First-principles data

| formula | space group | case | theory | atomic volume [Å³/atom] | experiment |
|---|---|---|---|---|---|
| SrRh6Sn3Bi | P-6m2 | - | PBEsol | 19 | - |
| NbAl6 | C2/m | [001] axis strained uniaxially by +0.8% | r2SCAN | 16 | - |
| GeI4 | I-42m | - | HSE06+D3 | 49 | GeI4 (Pa-3): volume = 42.02 Å³/atom (diffraction) |
| CI3F3Si | C2/m | - | r2SCAN+D3(BJ) | 29 | - |
| Mg7S2Se2Te3 | R3m | -0.75% (11-20) biaxial strain | PET-OMAD-S (machine-learned potential) | 28 | - |
| LaPdIn2Si | I4mm | - | PBEsol | 22 | - |
| PbZn2O3 | Immm | 10 GPa | r2SCAN+D3(BJ) | 12 | - |
| AgAlHfSe4 | I-4 | - | HSE06 | 28 | - |
| Sc3CuSiS7 | P63 | - | PBEsol | 17 | - |
| Al2GeS | I-42d | 4 GPa | MACE-MPA-0 (machine-learned potential) | 21 | - |
| HfZrO2Se2 | Pmm2 | at 8 GPa | MACE-MPA-0 (machine-learned potential) | 19 | - |
| Zn2SiO4 phase II | - | 7.5 GPa | SevenNet-l3i5 (machine-learned potential) | 11 | Zn2SiO4 (R-3) at ambient pressure: volume = 12.42 Å³/atom (diffraction) |
| Ti2TaV3C4 | P-3m1 | - | r2SCAN | 12 | - |
| Pd6Co | C2/m | - | r2SCAN | 15 | - |
| GaGeBi2 | Fm-3m | - | r2SCAN | 25 | - |
| TaRuCu3Pt | Cm | Cm atomic arrangement with 33% mixed pairs | PBEsol | 13 | - |
| β-UCdO4 | - | [001] axis strained uniaxially by +1.6% | BEEF-vdW | 15 | unstrained UCdO4 (Cmmm): volume = 14.09 Å³/atom (diffraction) |
| BaHfN2 | P4/nmm | - | HSE06 | 18 | - |
| CaNi2GeSi | P4/nmm | - | r2SCAN | 16 | - |
| BaAlTe2F | P4/mmm | - | LDA | 25 | - |
| WAlO4 | Immm | 5 GPa | PBEsol | 10 | WAlO4 (C2/m) at ambient pressure: volume = 9.78 Å³/atom (diffraction) |
| ordered Hf0.25Zr0.75N | C2/m | [100] axis strained uniaxially by +1.5% | SevenNet-l3i5 (machine-learned potential) | 12 | - |
| TiRuRhAl | F-43m | - | MS0 | 14 | - |
| Nb3Ta2Mo4 | P-3m1 | - | MACE-MPA-0 (machine-learned potential) | 17 | - |